[B3LYP] trigonal InAl3As3Bi (P3m1): calculated minimum direct band gap = 0.785 eV
[DFT (LDA)] Sr4N2BrI (R-3m): calculated minimum direct band gap = 1.738 eV
[r²SCAN+D3(BJ)-ATM] triclinic InPOTeSe2 (P1): calculated minimum direct band gap = 1.881 eV
[DFT (r2SCAN)] Ba3MoO6 (C2/m), +1% biaxial strain in the (010) plane: calculated minimum direct band gap = 2.730 eV
[DFT (LDA)] rhombohedral ordered Sc0.4In0.4Al0.2N (R3m): calculated minimum direct band gap = 2.166 eV
[DFT (r2SCAN)] rhombohedral Al7P6Sb (R3m): calculated minimum direct band gap = 1.159 eV
[HSEsol] pyrochlore Lu2Ti2O7 (Fd-3m), at 4.5 GPa: calculated minimum direct band gap = 4.311 eV
[HISS] zinc-blende ZnS (F-43m), -1% uniaxial strain along [001]: calculated minimum direct band gap = 3.899 eV; vs lab value: unstrained ZnS (sphalerite, F-43m): band gap = 3.6 eV
[hybrid DFT (HSE06)] hexagonal SrHSCl (P63mc): calculated minimum direct band gap = 5.204 eV
[DFT (r2SCAN)] rhombohedral ordered Mg0.5Cd0.5S0.5Te0.5 (R3m), biaxially strained by +2% in the (0001) plane, cell otherwise fixed: calculated minimum direct band gap = 1.334 eV
[hybrid DFT (HSE06)] tetragonal manganese aluminum germanide (MnAlGe) (I4mm): calculated minimum direct band gap = 2.102 eV
[DD-r²SCANH] trigonal AlSnTe3 (P-31m): calculated minimum direct band gap = 1.436 eV
[GW (G0W0@HSE06)] triclinic Cu2GaAlOSe3 (P1), using the Cu2InAlOSe3 cell parameters: calculated minimum direct band gap = 1.668 eV
[LDA (VWN)] MgZnO2 (P-3m1), -0.5% uniaxial strain along [0001]: calculated minimum direct band gap = 1.992 eV; vs lab value: MgZnO2 (alloy, P63mc): band gap = 4.5 eV (film)
[evGW@r²SCAN] monoclinic SrMg3SnN4 (Cm), +2.25% biaxial strain parallel to (001): calculated minimum direct band gap = 2.460 eV
[DD-r²SCANH] Ba3PtO4 (I4/mmm), +0.5% biaxial strain in the (001) plane: calculated minimum direct band gap = 3.701 eV
[HSEsol] Ag2CO3 (P21/m), at 12 GPa: calculated minimum direct band gap = 2.676 eV
[hybrid DFT (HSE06)] TlSiO3 (P-31m): calculated minimum direct band gap = 1.384 eV
[DFT (r2SCAN)] cubic Ba2YAuO6 (Fm-3m): calculated minimum direct band gap = 2.140 eV
[hybrid DFT (HSE06)] monoclinic Na2CaSnSTe3 (Cm): calculated minimum direct band gap = 2.002 eV
[DFT (LDA)] rhombohedral CdInSbTe (R3m) (remark: doubtful: the gap is so narrow that the bands may be crossed or inverted): calculated minimum direct band gap = 0.118 eV
[GW (G0W0@r²SCAN)] rhombohedral PdPbCl6 (R-3m): calculated minimum direct band gap = 2.683 eV
[GW (G0W0@HSE06)] SrYF5 (P-1): calculated minimum direct band gap = 9.856 eV
[SCAN0] Cs3Au3P2 (R-3m): calculated minimum direct band gap = 2.710 eV